crystal  symmetry  system  method  remark  result  experiment
U$_2$SbN$_2$  I4/mmm, no. 139  -  SOGGA  -  atomic volume 17.3 Å³ per atom  volume 18.70 Å³/atom (diffraction)
W$_2$Si  Fddd, no. 70  (010) surface plane, 6.3 Å thick  HSE06 hybrid DFT  -  work function φ 4.24 eV  -
metallic silver  -  (311) slab, slab thickness of about 10 Å  HSE06 hybrid DFT  -  theoretical band-gap energy 0.00 eV  -
Ba$_4$Mg$_3$ZnGe$_4$  Imm2, no. 44  -  SevenNet-0 (machine-learned potential)  -  enthalpy of formation -0.50 eV per atom  -
Mg$_2$CuGa$_8$  Cmmm, no. 65  Si incorporated on the Ga sublattice (SiGa) (site 1 of 3), 1/24 substitution  PET-OMAD-S (machine-learned potential)  -  ΔE$_{sub}$ 0.46 eV  -
lead disulfide  Pnnm, no. 58  (010) surface plane, 10.5 Å thick  MS2  -  E$_{vac}$ − E$_{VBM}$ 4.38 eV  -
Ge3Se2Te  P21/m  (010) surface, 8.1 Å film  HSE06 hybrid DFT  -  E$_{vac}$ − E$_{VBM}$ 4.94 eV  -
PbCdSnTe$_3$  Imm2, no. 44  (100) surface plane, 6.6 Å thick  r2SCAN meta-GGA  -  surface formation energy 0.47 J/m2  -
SiBiTe$_3$  P-31m, no. 162  two-dimensional (2D) nanosheet, 2L  r²SCAN+D3(BJ)  -  CBM depth below vacuum 3.85 eV  -
orthorhombic copper metagermanate  -  -  HSE03  not the ground state  largest local magnetic moment (spin contribution) 0.750 Bohr magnetons  -
Nb$_2$IrCo$_3$  P6$_3$/mmc, no. 194  -  DFT (PBEsol)  -  electronic density of states near the Fermi level (within about 0.4 eV) 1.296 states/eV per atom  -
Ca$_2$AuGe$_2$  C2/m, no. 12  -  optB88-vdW  -  electronic density of states near the Fermi level (within about 0.2 eV) 0.306 states/eV per atom  -
Nb$_3$Si$_2$  P4/mbm, no. 127  Ga incorporated on the Nb sublattice (GaNb) (4-fold site), 1/18 substitution  HSE06 hybrid DFT  -  electronic density of states near the Fermi level (within about 0.4 eV) 0.385 states/eV per atom  -
ZrCd$_3$  Pm-3m, no. 221  (111) surface plane, 12.5 Å thick  HSE06 hybrid DFT  -  work function φ 3.61 eV  -
MgSc2Au2  P4/mbm  (100) surface, 7.6 Å film  HSE06 hybrid DFT  -  work function φ 3.72 eV  -
Fe$_8$N  I4/mmm, no. 139  -  PBEsol+DMFT  -  theoretical band-gap energy 0.00 eV  -
Nb$_6$Mo$_5$Rh  C2/m, no. 12  neutral Mo vacancy (VMo) (site 3 of 3), 24-atom supercell, elemental reference states  DFT (PBEsol)  -  energy of formation 2.66 eV  -
SnGeSSe  P2$_1$/m, no. 11  two-dimensional (2D) nanosheet, 2L  rev-vdW-DF2  -  E$_{vac}$ − E$_{VBM}$ 4.88 eV  -
ZrTa$_2$NbN$_4$  P-6m2, no. 187  (11-20) surface plane, 6.0 Å thick  SevenNet-l3i5 (machine-learned potential)  -  surface formation energy 1.88 J/m2  -
La$_2$NiZnO$_6$  C2/m, no. 12  neutral La vacancy (VLa), cell size N$_{atoms}$ = 40  r2SCAN meta-GGA  doubtful  net spin magnetization integrated over the cell 3 Bohr magnetons  -
TaRu$_3$  P6$_3$/mmc, no. 194  (0001) surface plane, 4.3 Å thick  PET-MAD-S 1.6 (machine-learned potential)  -  surface formation energy 2.41 J/m2  -
HfNbCN  P3m1, no. 156  (11-20) surface plane, 7.8 Å thick  MS1  doubtful: it includes the strain energy of another functional's geometry  surface formation energy 2.94 J/m2  -
Na3H2I  -  (100) film, about 9 Å thick (on the ordered crystal's own axes), with Ag for the outermost Na  DFT-LDA  -  E$_{vac}$ − E$_{VBM}$ 5.77 eV  -
Au$_2$Ag$_{12}$In$_5$  -  (100) slab, slab thickness of about 13 Å, indexed in the ordered cell, In atoms nearest the surface replaced with Al  r2SCAN meta-GGA  -  electronic density of states near the Fermi level (within about 0.2 eV) 0.312 states/eV per atom  -